DFT results

| compound | space group | system | experiment | method | remark | result |
|---|---|---|---|---|---|---|
| Hf4CS | P-6m2 | - | - | r²SCAN | - | ΔH_f -1.0 eV/atom |
| trigonal PtB | P3̄m1, trigonal | - | PtB (hexagonal, P63/mmc): density 17.25 g/cm³ (theoretical density) | PBE | - | mass per unit volume 13.32 g/cm³; energy above the convex hull of competing phases 181 meV/atom; atomisation energy per atom 5.90 eV/atom; DOS(E_F) 0.29 per eV per atom |
| SrLa3Sb2 | P4/nmm | (001) surface | - | PBE | - | E_surf 0.4 J m⁻² |
| (001) orthorhombic Ca₂YMg₄Ge₄ surface | Immm, orthorhombic | - | - | r²SCAN | - | E_surf 0.8 J m⁻² |
| CrB-type CaSi | Cmcm | - | - | r²SCAN | - | net magnetization 0.0 Bohr magnetons per atom |
| cubic Na₂O | Fm3̄m, cubic | - | - | PBEsol | - | net magnetization 0.0 Bohr magnetons per atom |
| thiogallate-type CdAl₂S₄ | - | - | - | a hybrid's calculation of manganese's light (HSE06 ΔSCF on r2SCAN+U's structure, scaled to measurement) | - | luminescence energy of divalent manganese 2.12 eV |
| GaIn3P2As2 on AlGa3As2Sb2 at −0.2% strain, cation first | - | - | - | PBEsol | - | barrier layer strain (absolute value) 0.131 % |
| tetragonal Tl₂PdF₄ | P4/mmm, tetragonal | - | - | r²SCAN | - | ΔH_f -1.7 eV/atom |
| GaN:Ca | - | - | - | HSE06 momentum matrix elements and transition energies | - | radiative capture coefficient C_n 0.368 10⁻¹³ cm³/s |
| WS2, doped with 10^20.27 cm⁻³ Nb, grown at 1100 °C with anion share 0.8 | - | - | - | VASP (PBEsol with hybrid band edges) | in holes, at the solubility limit | log10 of the doping limit per cubic centimeter 20.50 |
| crystal of germanium grown at 650 °C with gallium impurities at a density of 10^19.95 cm⁻³ | - | - | - | Our DFT code (r2SCAN) | an upper limit | common logarithm of the compensating charge per cubic centimetre 12 |
| hexagonal Ni2In | P63/mmc | - | - | r²SCAN | - | calculated energy band gap 0.0 eV |
| SrIrBe2 | R-3m | - | - | r²SCAN | - | net magnetization 0.0 Bohr magnetons per atom |
| Ru: the Ru(0001) surface with 1 O and 2 H added, structure a32b97 | - | - | - | r²SCAN | - | total energy change from the initial state -0.30 eV |
| SnS (dopant: Na, doping density: 10^19.62/cm³, growth: 600 °C at anion share 1) | - | - | - | Our DFT code (r2SCAN) | - | log10 hole carrier concentration (cm-3) 20.27; common logarithm of the compensating charge per cubic centimetre 14.54; thermodynamic supersaturation -0.297 eV |
| GeO₂ (dopant: Ga, doping density: 10^16.3/cm³, growth: 1000 °C at anion share 1) | - | - | - | Our DFT code (r2SCAN) | an upper limit | common logarithm of the compensating charge per cubic centimetre 12 |
| (100) monoclinic AgCuO₂ surface | C2/m, monoclinic | - | - | r2SCAN+rVV10 | - | E_surf 0.5 J m⁻² |
| trigonal K₃Bi₇Se₁₂ | P3̄, trigonal | - | - | r2SCAN+rVV10 | - | average volume per atom 33 Å³ per atom |
| rhombohedral GeI₂ | R3̄, rhombohedral | - | - | r2SCAN+D4 | - | net magnetization 0.0 Bohr magnetons per atom |
| stolzite (PbWO₄) | - | - | - | a calculation of effective masses (r2SCAN on HSE06+D3's structure, without spin-orbit coupling) | - | effective hole mass m_h* along the direction of smallest mass 1.25 m_0; m_h* along the heaviest direction 3.75 m_0; VB1–VB2 splitting at the VBM 0.59 eV; minimum CB to CB+1 separation ΔE_min around the CBM 0.39 eV; minimum energy spacing between the highest and second-highest valence bands near the band edge 0.17 eV |
| Si: silicon with 1 B and 2 Zn added, and 1 Si removed, in charge state +1, structure 1e104b | - | - | - | Our DFT code (PBEsol) | - | total energy change from the initial state -2.56 eV |
| orthorhombic LiAlS₂ | Pna2₁, orthorhombic | - | - | HSE06 | - | calculated energy band gap 5.3 eV |
| monoclinic Zn₃Te₂Br₂ | Cm, monoclinic | - | - | r2SCAN+rVV10 | - | net magnetization 0.0 Bohr magnetons per atom |
| DyBeSi | P63/mmc | (10-11) surface | - | r²SCAN | - | E_surf 1.8 J m⁻² |
| (111̄) monoclinic PbHfO₄ surface | P2/c, monoclinic | - | - | r2SCAN+rVV10 | - | E_surf 1.3 J m⁻² |
| SiGeO₄-LAU (2 CF₂ bridges) | - | - | - | r2SCAN-D4 | - | volumetric mass density 2.61 g/cm³ |
| trigonal CaI₂ | P3̄m1, trigonal | - | band gap 6.0 eV | r2SCAN+rVV10 | - | calculated energy band gap 3.9 eV |
| tetragonal CaMg₂Al₂₀ | P4/nmm, tetragonal | - | - | r²SCAN | - | average volume per atom 17 Å³ per atom |
| monoclinic LiBa₂Pt₂ | C2/c, monoclinic | - | - | r²SCAN | - | average volume per atom 26 Å³ per atom |
| hexagonal CaCdSi | P6₃/mmc, hexagonal | - | - | r²SCAN | - | ΔH_f -0.4 eV/atom |
| MgTl | R-3m | - | MgTl (Pm-3m): volume 23.88 Å³/atom (diffraction) | r²SCAN | - | average volume per atom 25 Å³ per atom |